DFT results

Q: What does DFT (PBEsol) give for the point defect Fe_{Mn} (site 1 of 2) in MgMn5O8 (magnesium manganese oxide) (I-4m2) (1-in-10 replacement) (remark: not the ground state)?
A: The net spin moment of the cell is 40.99 μB and the largest spin moment on one atom is 4.296 μB.

Task: estimate the hybrid DFT (HSE06) result for Ir3Rh3Pt (R-3) (remark: doubtful: it includes the strain energy of another functional's geometry).
Answer: formation energy 0.00 eV per atom

Task: estimate the PBEsol+DMFT result for Z-phase NbCrN.
Answer: largest lasting moment of a d shell in the paramagnet 0.087 μB and largest instantaneous moment of a d shell 1.915 μB

Q: What does DFT (r2SCAN) give for Cs2K2CdP2 (cesium potassium cadmium phosphide) (R-3m)?
A: The mean electron effective mass is 0.32 electron masses.

Task: estimate the r2SCAN+D3(BJ)-ATM result for the point defect Li_{i}× in MgHgTe2 (magnesium mercury telluride) (P-4m2) (supercell size: 32 atoms, reference: pure elements) (remark: doubtful).
Answer: formation energy -0.63 eV

Task: estimate the PET-OMat-S (machine-learned potential) result for the point defect Rh_{Te} in β-TeO3 (1-in-8 replacement).
Answer: substitution energy 2.80 eV

Task: estimate the r2SCAN+rVV10 result for the point defect V_{Nb}× in ZrTiNbN3 (zirconium titanium niobium nitride) (I4mm) (30-site supercell).
Answer: density of states within about 0.4 eV of the Fermi level 0.306 states/eV per atom

Task: estimate the DFT (r2SCAN) result for a (11-20)-oriented intermetallic CoNiCuAl2 surface (P3m1) (film 5.9 angstroms in thickness).
Answer: work function 4.66 eV

Q: What does DFT (r2SCAN) give for Nb substituting for Zr in Sc3Zr (P-6m2) (1 in 9)?
A: The density of states within about 0.4 eV of the Fermi level is 1.513 states/eV per atom.

Q: What does hybrid DFT (HSE06) give for the (010) surface of PtNiCu3 (Imm2) (7.0 Å film)?
A: The calculated band gap is 0.00 eV.

Q: What does DFT (r2SCAN) give for intermetallic RuAg6Pd2 (Immm)?
A: The density of states within about 0.4 eV of the Fermi level is 0.477 states/eV per atom, the spin polarisation near the Fermi level is -43.81 % and the largest spin moment on one atom is 2.106 μB.

Task: estimate the HSE06+D3(BJ) result for a sheet of VSe2 (Cmce) (1 layer).
Answer: largest spin moment on one atom 1.358 μB

Q: What does DFT (PBEsol) give for intermetallic Zr3Pt3Al2Ga (Amm2) (remark: doubtful: the cell and its end members may not have kept one structure)?
A: The energy of mixing from ZrPtGa and ZrPtAl in the P-62m structure is -0.482 meV/atom.

Q: What does hybrid DFT (HSE06) give for N substituting for O (site 1 of 4) in BaCaSn2O6 (Pmn21) (1 in 24) (remark: doubtful)?
A: The calculated widest gap near the Fermi level is 2.529 eV.

Task: estimate the DFT (PBEsol) result for the point defect V_{Sn}× in SnGe9Si2 (P-4m2) (supercell size: 48 atoms, reference: pure elements) (remark: doubtful).
Answer: formation energy 1.42 eV

Q: What does BLYP give for La2Sb (lanthanum antimonide) (P4/nmm) (remark: doubtful: it includes the strain energy of another functional's geometry)?
A: The formation energy is -0.82 eV per atom.
Experiment gives La2Sb (I4/mmm) a formation enthalpy of -293.8 kJ/mol (300 K, direct-reaction isoperibol calorimetry).

Task: estimate the vdW-DF3-opt1 result for a (110)-oriented intermetallic CaLaZnIn surface (F-43m) (film 5.3 angstroms in thickness).
Answer: work function 3.19 eV

Q: What does DFT (PBEsol) give for intermetallic Ru3Ir2Co (P-3m1)?
A: The volume is 13.2 Å³ per atom.

Task: estimate the DFT (PBEsol) result for a (100)-oriented surface of NbNiAs (niobium nickel arsenide) (Pnma) (film 9.4 angstroms in thickness).
Answer: density of states within about 0.2 eV of the Fermi level 0.723 states/eV per atom

Task: estimate the DFT (PBEsol) result for intermetallic Mg8Rh3Au (C2/m).
Answer: volume 17.3 Å³ per atom

Q: What does DFT (PBEsol) give for Co8Si (cobalt silicide) (I4/mmm)?
A: The elastic constant C13 is 195.1 GPa, the elastic constant C33 is 332.8 GPa, the elastic constant C44 is 158.4 GPa, the largest spin moment on one atom is 1.427 μB, the Poisson's ratio (Hill average) is 0.300 and the longitudinal speed of sound in a polycrystal is 6.607 km/s.

Task: estimate the PET-OMAD-S (machine-learned potential) result for intermetallic Ti3NbMo2Al4 (P1).
Answer: transverse speed of sound in a polycrystal 3.349 km/s and elastic Debye temperature 444.5 K

Task: estimate the DFT (r2SCAN) result for a (11-20)-oriented intermetallic BaMg2Ag4Zn surface (R-3m) (film 11.5 angstroms in thickness).
Answer: mean distance to the nearest neighbour 2.786 Å, distance between the film's outermost nuclei 9.756 Å and shortest distance between two atoms 2.554 Å

Task: estimate the HISS result for the point defect Ga_{Ge} (5-fold site) in CaZn4Ge3 (calcium zinc germanide) (P4/mmm) (1-in-12 replacement).
Answer: density of states within about 0.4 eV of the Fermi level 0.132 states/eV per atom